Benchmark for SmBi2O4Cl (P4/mmm)

### Lattice constant a
| source | value | notes |
|---|---|---|
| PBEsol | 3.872 Å | calculated |
| experiment | 3.887 Å | diffraction |

### Lattice constant c
| source | value | notes |
|---|---|---|
| PBEsol | 8.91 Å | calculated |
| experiment | 8.95 Å | - |

### Volume
| source | value | notes |
|---|---|---|
| PET-OMat-S (machine-learned potential) | 17.71 Å³/atom | calculated |
| SevenNet-l3i5 (machine-learned potential) | 17.71 Å³/atom | calculated |
| PBE | 17.74 Å³/atom | calculated |
| SOGGA | 16.49 Å³/atom | calculated |
| r2SCAN | 17.19 Å³/atom | calculated |
| HSE06 | 17.11 Å³/atom | calculated |
| r2SCAN+rVV10 | 16.93 Å³/atom | calculated |
| PBEsol | 16.7 Å³/atom | calculated |
| experiment | 16.90 Å³/atom | diffraction |